## monoclinic V<sub>2</sub>ZnCdO<sub>7</sub> (space group C2, #5)
AM05 results
remark: doubtful
hole mass (harmonic mean over directions): 2.723 m_e

## PdTe2 (space group Pa-3)
GGA-PBEsol results
lattice constant a: 6.576 Å
density: 8.448 g/cm³
mean distance to the nearest neighbour: 2.716 Å
shortest distance between two atoms: 2.716 Å
measured: PdTe2 (Cd(OH)2 (C6) type, P-3m1): density = 8.33 g/cm³ (single crystal, pycnometry)

## cubic perovskite CsCdF3
GGA-PBE results
calculated band gap: 3.24 eV

## rhombohedral Ba<sub>2</sub>N (space group R-3m, #166), (10-11) face, 10.1 Å film
WC results
calculated band gap: 0.00 eV
measured: bulk Ba2N (R-3m): band gap = 0 eV (metallic, no gap)

## Ni3Sn-type Ni<sub>3</sub>Zr
SCAN results
density of states within about 0.4 eV of the Fermi level: 0.340 states/eV per atom

## orthorhombic ordered Cd<sub>0.75</sub>Zn<sub>0.25</sub>Te<sub>0.5</sub>Se<sub>0.5</sub> (space group Cmm2, #35)
DFT-LDA results
lattice constant a: 8.628 Å
lattice constant b: 8.691 Å
lattice constant c: 6.098 Å

## trigonal HfSTe (space group P3m1, #156)
PBE+D3(BJ) results
lattice constant a: 3.738 Å
lattice constant c: 6.231 Å
density: 7.449 g/cm³
mean distance to the nearest neighbour: 2.650 Å
mean spacing of the layers: 6.231 Å

## Bi2O2Se (space group I4/mmm), (101) surface, 3.7 Å film
GGA-PBE results
ionization energy: 5.15 eV
measured: Bi2O2Se (I4/mmm): ionisation energy = 5.1 eV (n-type, valence band level)

## trigonal CaCl<sub>2</sub> (space group P-3m1, #164)
r2SCAN+rVV10 results
calculated band gap: 5.75 eV
measured: CaCl2 (Pnnm): band gap = 10.5 eV (single crystal, XPS and quantum yield)

## Cd2HgSeTe2 (space group P3m1), (11-20) surface, 9.0 Å film
HSE results
calculated band gap: 1.81 eV

## In5P2As3 (space group C2)
GGA-PBEsol results
volume: 27.1 Å³/atom

## rhombohedral ScGeSbTe<sub>4</sub> (space group R3m, #160), atomically thin sheet, 1 layer
RPBE results
remark: doubtful
electron affinity: 4.25 eV

## hexagonal ordered GaSe<sub>0.5</sub>S<sub>0.5</sub> (space group P-6m2, #187)
DFT-LDA results
calculated widest gap near the Fermi level: 0.983 eV
calculated gap between filled and empty levels: 0.983 eV

## CrSi2 (space group P6422), (0001) surface, 10.5 Å film
DFT-LDA results
work function: 4.50 eV
measured: CrSi2 (P6222): work function = 3.78 eV

## NiAuSn8 (space group C222), (010) surface, 11.4 Å film
DFT-LDA results
mean distance to the nearest neighbour: 2.657 Å
distance between the film's outermost nuclei: 8.425 Å
shortest distance between two atoms: 2.576 Å

## wurtzite ZnS (space group P63mc), (11-20) surface, 7.7 Å film
MACE-MPA-0 (machine-learned potential) results
surface energy: 0.39 J/m2

## α-MoTe<sub>2</sub>, atomically thin sheet, 2 layers
PBE0@PBE results
calculated smallest direct gap: 2.260 eV
measured: MoTe2 (P63/mmc): smallest direct gap = 1.06 eV (roughly, as the A exciton's energy, at an unstated temperature, by spectroscopic ellipsometry, on exfoliated multilayer flakes)

## ordered BiSbS<sub>1.5</sub>Te<sub>1.5</sub>, Ti on the Sb site (TiSb) (6-fold site) in a sheet, 1 in 4
r²SCAN results
remark: doubtful
net spin moment of the cell: 1 μB

## trigonal B<sub>6</sub>P<sub>5</sub>N (space group P31m, #157)
GFN1-xTB (tight binding) results
mean electron effective mass: 0.91 m_e

## RbMgBO3 (space group P6_3/mmc), B-site Zn, 1 in 6
PBEsol+D3(BJ) results
remark: doubtful: the moment doesn't fit the electron count, so bands are partly filled on this k-mesh
net spin moment of the cell: 0.847 μB
largest spin moment on one atom: 0.093 μB

## rhombohedral AlYO<sub>3</sub> (space group R32, #155), Ti on the Y site (TiY), 25% Ti
r²SCAN results
net spin moment of the cell: 0.999 μB
largest spin moment on one atom: 0.806 μB

## ordered InTe<sub>0.5</sub>Se<sub>0.25</sub>S<sub>0.25</sub>, atomically thin sheet
GGA-PBE results
energy of mixing from In4Se3S and In4Te3S as such sheets: -0.191 meV/atom

## monoclinic ordered Hf<sub>0.5</sub>Zr<sub>0.5</sub>S<sub>2</sub> (space group P2/m, #10), atomically thin sheet, 2 layers
r2SCAN+rVV10 results
electron affinity: 5.33 eV

## orthorhombic NbAlO<sub>4</sub> (space group Cmmm, #65), As on the O site (AsO) (next to 1 Al and 2 Nb), 1 in 16
GGA-PBE results
net spin moment of the cell: 1 μB
largest spin moment on one atom: 0.297 μB